Calculations on the Sr-La-Ag-Ga compound SrLaAg₂Ga₂ (P3̄m1) (under uniaxial strain of -1.2% in the [112̄0] direction) with r²SCAN (remark: doubtful: the k-mesh, or the interpolation on it, may be too coarse) yield an a of 4.620 Å, a c-axis length of 8.255 Å, a d_max from Sr to its first coordination shell of 4.128 Å and a mean transverse strain ε_trans of 0.631 %.
With GGA-PBEsol, we obtain for ZnAs₂ (zinc diarsenide) (Pna2₁) a ΔE_f of -0.10 eV per atom. In experiments on ZnAs2 (P21/c), the formation enthalpy is -7.6 kcal/mol (298 K).
Calculations on La2Sc2AlN5 (R3m) with PET-OMat-S (machine-learned potential) (remark: without LO-TO splitting) yield an ω_max(Γ) of 579 cm^-1.
With r²SCAN, we obtain for the cesium potassium zinc phosphide Cs₂K₂ZnP₂ (R3̄m) ((112̄0)-plane biaxial strain: +1.5%, cell clamped out of plane) a static dielectric constant κ of 9.3.
Calculations on TiS₂ (titanium(IV) sulfide) (P2₁/c) with HSE yield an average volume per atom of 17.7 Å³/atom. In the lab, TiS2 (C2/m) shows a volume of 39.12 Å³/atom (diffraction).
With optPBE-vdW, we obtain for LuH₂Br (R3̄m) a ΔE_f of -1.16 eV per atom.
With GGA-PBEsol, we obtain for the Ca-Cu-In compound CaCu₂In (Fm3̄m) a ΔE_f of -0.13 eV per atom.
With r²SCAN, we obtain for Ga₂Si₂S₃O₃ (P1) a mass per unit volume of 3.482 g/cc, an average nearest-neighbor distance of 1.846 Å, an a of 4.993 Å, a unit-cell edge length b of 5.816 Å, a c-axis length of 6.107 Å and a mean Ga-site bond distance (CN = 3) of 2.023 Å.
Calculations on KTaF6 (R-3) with r²SCAN (remark: doubtful) yield a conduction-band effective mass of 8.01 m0.
With r²SCAN, we obtain for the Mg-Pd-Ag-Au compound Mg₃Pd₆Ag₂Au (C2/m) (biaxially strained by +1.6% in the (001) plane) a d_max from Ag to its first coordination shell of 2.969 Å and a strain perpendicular to the (001) plane of -1.185 %.
With GGA-PBEsol, we obtain for the tungsten aluminum oxide WAlO₄ (Cmmm) (biaxially strained by +2.4% in the (010) plane) an average volume per atom of 10.3 Å³/atom. Measurements on unstrained WAlO4 (C2/m) find a volume of 9.78 Å³/atom (diffraction).
With HSE, we obtain for the Au-In-Sn compound Au₄InSn₃ (Pmm2) (at the lattice parameters of Au₄AgSn₃) a DOS within ~0.2 eV of E_F of 0.255 states/eV per atom.
With HSE, we obtain for B1 cadmium(II) sulfide (biaxially strained by -1% in the (110) plane) (remark: without LO-TO splitting) an ω_max(Γ) of 149 cm^-1. As measured, CdS (F-43m) has a highest zone-centre phonon of 246 cm⁻¹ (film, 4.1 nm, 100 K, in situ resonant Raman).
With PET-MAD-S 1.6 (machine-learned potential), we obtain for the rubidium sodium silver selenide RbNaAg₂Se₂ (P3̄m1) an elastic stiffness c44 of 13.65 GPa, a Voigt-Reuss-Hill Poisson ratio ν_VRH of 0.286, a longitudinal wave velocity of the polycrystalline aggregate of 3.119 km/s, an aggregate shear-wave velocity V_S of 1.707 km/s and a Debye temperature (elastic) of 191.7 K.
With vdW-DF2, we obtain for the cesium potassium lithium telluride CsKLi₂Te₂ (P4mm) an average volume per atom of 35.4 Å³/atom.
Calculations on the yttrium indium carbide Y₂InC (R3̄m) with LDA yield a ⟨v_F⟩ of 2.908 10⁵ m/s.
With optB88-vdW, we obtain for Ca2CuO3 (Immm) (+1% biaxial strain in the (100) plane) a calculated energy gap of 0.00 eV. In the lab, unstrained Ca2CuO3 (Immm) shows a band gap of 1.7 eV (electron spectroscopy).
With HSE, we obtain for Hf2CO (I41/amd) a DOS within ~0.2 eV of E_F of 0.258 states/eV per atom.
With HSE, we obtain for Zr₂TaSi₃C₆ (P3m1) (remark: doubtful: the average over energy may be far from the value at the Fermi level itself, and can even change the other way) a DOS within ~0.4 eV of E_F of 0.206 states/eV per atom.
Calculations on AlPGeS (P3m1) with rVV10 yield a K_0 of 38 GPa.
Calculations on the magnesium gold gallium selenide Mg₂AuGaSe₄ (I4̄2m) with PET-OMat-S+D3(BJ) (machine-learned potential) yield a ΔE_f of -0.74 eV per atom.
With SCAN+rVV10, we obtain for the sodium potassium hydride Na₄KH₅ (R3̄m) an average volume per atom of 14.9 Å³/atom.
With r²SCAN, we obtain for Au₂InAsS₄ (P1) (remark: without LO-TO splitting) an ω_max(Γ) of 366 cm^-1.
With GGA-PBEsol, we obtain for BiLaO₂S (I4mm) an average volume per atom of 18.1 Å³/atom.
Calculations on the zirconium titanium oxide ZrTi₅O₆ (P6̄2m) with r²SCAN yield a ΔE_f of -2.80 eV per atom.
With HSE, we obtain for Co₃Mn₃Zr₃SiGe₂ (Imm2) (remark: doubtful: it includes the strain energy of another functional's geometry) a mixing energy relative to ZrMnCoGe and ZrMnCoSi in the F4̄3m structure of 0.410 meV atom⁻¹.
With HSEsol, we obtain for the Ta-V-W-Ru compound TaVWRu (P4mm) an average volume per atom of 14.7 Å³/atom.
With GGA-PBEsol, we obtain for La3Y (Pm-3m) a DOS within ~0.4 eV of E_F of 1.452 states/eV per atom, a shear modulus (VRH average) of 20.24 GPa, an E_VRH of 50.21 GPa, a maximum phonon frequency at Γ (simulation cell) of 120.2 cm^-1, a Voigt-Reuss-Hill Poisson ratio ν_VRH of 0.240 and a longitudinal wave velocity of the polycrystalline aggregate of 3.077 km/s.
Calculations on the Co-Al compound Co₇Al (Fm3̄m) (under uniaxial strain of -0.75% in the [001] direction) with LDA yield a DOS within ~0.2 eV of E_F of 1.474 states/eV per atom, a DOS spin polarization near E_F of -56.92 % and a maximum local spin moment of 1.415 μB.
With LDA, we obtain for TiVMoRu (F-43m) (on the lattice of TiVMoCo) a DOS within ~0.2 eV of E_F of 0.681 states/eV per atom and a ⟨v_F⟩ of 4.498 10⁵ m/s.
With HSE, we obtain for the cadmium zinc sulfide Cd₃Zn₄S₇ (R3m) a conduction-band effective mass of 0.19 m0.
Calculations on the potassium rubidium silver oxide KRbAg₂O₄ (Amm2) (pressure: 5 GPa) with CHGNet 0.3.0 (machine-learned potential) yield an average volume per atom of 16.6 Å³/atom.